Computed values

cubic CsRbTeI6 (F-43m), +1.5% [001] uniaxial strain; DFT-LDA; average electron effective mass 0.20 m_e
trigonal Sn2Si4C3Ge3 (P3m1); rev-vdW-DF2; enthalpy of formation 0.3 eV atom⁻¹
MgZnCd2F8 (Immm); PET-OMat-S (machine-learned potential); volume per atom 14 Å^3/atom
cubic AuGaAl (F-43m), +4.5% biaxial strain parallel to (001); revPBE; near-Fermi-level density of states (DOS, window half-width ≈ 0.2 eV) 0.344 states/eV per atom; Fermi-surface average of vF 9.969 10⁵ m/s; total energy per atom referenced to zero strain 19.57 meV per atom; average of the two in-plane principal stresses (tension taken as positive) 3.236 GPa
tetragonal CrCoCuGa (P4mm), at 12 GPa; GGA-PBE; volume per atom 12 Å^3/atom
TiSiC2 (R3m); DFT-LDA; volume per atom 11 Å^3/atom
tetragonal Ba2Zr6BCl17 (I4/m), +1.2% biaxial strain parallel to (110); GGA-PBEsol; volume per atom 25 Å^3/atom [expt.: unstrained Ba2Zr6BCl17 (I4/m): volume = 25.01 Å³/atom (diffraction)]
monoclinic CdSnCu2Se4 (C2); r2SCAN+D3(BJ); theoretical energy band gap 0.0 eV [expt.: CdSnCu2Se4 (tetragonal, I-42m): band gap = 0.96 eV]
tetragonal ordered Hg0.5Zn0.5Te (P-4m2), -1.5% [110] uniaxial strain; DFT-LDA; theoretical energy band gap 0.0 eV
Se (P3121); r2SCAN meta-GGA (remark: doubtful: it relaxed to a cell whose proportions differ from the given one's by over 8%); volume per atom 29 Å^3/atom [expt.: volume = 27.26 Å³/atom (diffraction)]
CsMnI3 (P63/mmc), -3.6% biaxial strain in the (0001) plane, other dimensions held; r2SCAN meta-GGA; maximum site-projected spin moment 4.441 μB; total energy per atom referenced to zero strain 13.10 meV per atom; average of the two in-plane principal stresses (tension taken as positive) -1.559 GPa [expt.: unstrained CsMnI3 (P63/mmc): ordered moment = 3.7 μB (for Mn, at a low temperature, by neutron scattering)]
half-Heusler ScAuSn (F-43m); GGA-PBE; VRH Poisson's ratio 0.291; longitudinal sound velocity vl (polycrystalline) 4.139 km s⁻¹; transverse acoustic velocity vT in polycrystalline form 2.249 km s⁻¹; elastic Debye temperature θD 262.6 K
rhombohedral dimolybdenum nitride (R-3m), -1.5% biaxial strain parallel to (0001); GGA-PBE; cell length a 2.857 Å; unit-cell edge length c 15.14 Å; mass per unit volume 9.585 g/cm³; ⟨dNN⟩ 2.143 Å; min. N–1NN distance 2.143 Å; maximum distance from N to its first-shell neighbors 2.143 Å [expt.: unstrained Mo2N (fcc, Fm-3m): density = 9.46 g/cm³]
ScHf2TaO8 (I-4); GGA-PBE; average electron effective mass 1.79 m_e
rhombohedral Li2NbBiS6 (R-3); MACE-MPA-0 (machine-learned potential) (remark: doubtful: it relaxed to a cell whose proportions differ from the given one's by over 8%); incompressibility 37 GPa
monoclinic Fe4PtNi3 (C2/m); GGA-PBE; min. Fe–1NN distance 2.485 Å; maximum distance from Fe to its first-shell neighbors 2.682 Å
Gd3Ni6Pb2 (Im-3m); PBE+U; magnetic moment per atom 2.0 μ_B/atom
orthorhombic HfWO5 (Pmn2_1); HSE06@PBE; theoretical energy band gap 2.5 eV
cubic SrTiO3 (Pm-3m), +0.5% uniaxial strain along [111]; SevenNet-l3i5 (machine-learned potential) (remark: without LO-TO splitting); top zone-centre optical mode 506 cm-1 [expt.: unstrained SrTiO3 (cubic perovskite, Pm-3m): highest zone-centre phonon = 546.1 cm⁻¹ (single crystal, 300 K, FTIR reflectivity)]
PbSb2Te4, sheet; RPBE; ionisation energy 4.9 eV
tetragonal CrTaN2 (P4/mmm), in the unit cell of TiTaN2; LAK; near-Fermi-level density of states (DOS, window half-width ≈ 0.2 eV) 0.405 states/eV per atom; Fermi-surface average of vF 6.625 10⁵ m/s; spin polarisation in the vicinity of the Fermi level 18.31 %; maximum site-projected spin moment 3.049 μB
monoclinic Y2Sc3InP6 (Cm); GGA-PBE; mean distance d_avg of the 6 nearest atoms from the P site 2.744 Å
tetragonal In2Al5 (I4/mmm); SevenNet-l3i5 (machine-learned potential); volume per atom 20 Å^3/atom
hexagonal ordered W0.5Mo0.5Te2 (P-6m2), at 1.5 GPa; r2SCAN+rVV10; average electron effective mass 0.45 m_e